Calculated properties

Task: estimate the r²SCAN+D3(BJ) result for Mo2Se3Te (space group P3m1).
Answer: computed smallest direct gap 1.059 eV
As measured, Mo2Se3Te (alloy, P63/mmc) has an optical gap of 1.42 eV (1 layer, photoluminescence peak).